DFT results

Task: estimate the LDA result for In4Se3S (P3m1).
Answer: calculated smallest direct gap 0.261 eV

Task: estimate the GGA-PBE result for AgF<sub>6</sub>GeRb (P3m1, trigonal).
Answer: calculated smallest direct gap 3.027 eV

Task: estimate the PBE0@PBE result for Sn2S3Se (P3m1).
Answer: calculated smallest direct gap 2.715 eV

Task: estimate the HSE06@PBE result for Sr2WO5 (Pnma).
Answer: calculated smallest direct gap 4.567 eV
As measured, Sr2WO5 (Pna21) has a band gap of 4.0 eV (powder, UV-vis diffuse reflectance).

Q: What does HSE give for Sc3In2N5 (R-3m) (+1.5% biaxial strain in the (0001) plane)?
A: The calculated smallest direct gap is 3.208 eV.

Q: What does HSE give for Co<sub>3</sub>InPbS<sub>2</sub> (R-3m, rhombohedral) (-4.5% (0001) biaxial strain)?
A: The calculated smallest direct gap is 1.461 eV.

Q: What does GW (G0W0@PBE) give for AlInO<sub>3</sub> (Cc, monoclinic)?
A: The calculated smallest direct gap is 4.186 eV.

Q: What does GW (G0W0@PBE) give for cubic BaO<sub>3</sub>Ti (Pm-3m, cubic)?
A: The calculated smallest direct gap is 3.161 eV.
As measured, BaO3Ti (Pm-3m) has a band gap of 3.41 eV (thermal gap from high-temperature equilibrium conductivity (above 600 C), conductivity minimum vs PO2).

Task: estimate the HSE06@PBE result for Cd2ZnSeTe2 (Imm2) (+2.25% shear strain between [010] and [001]).
Answer: calculated smallest direct gap 1.487 eV

Q: What does PBEsol+D3 give for As<sub>3</sub>Ga<sub>3</sub>InP (Pmm2, orthorhombic) (remark: doubtful: the gap is so narrow that the bands may be crossed or inverted)?
A: The calculated smallest direct gap is 0.058 eV.

Task: estimate the HSE result for ThPdSn (F-43m).
Answer: calculated smallest direct gap 0.767 eV

Q: What does GW (G0W0@PBE) give for GeSiO4 (Cmmm) (+2.25% shear strain between [001] and [100])?
A: The calculated smallest direct gap is 5.561 eV.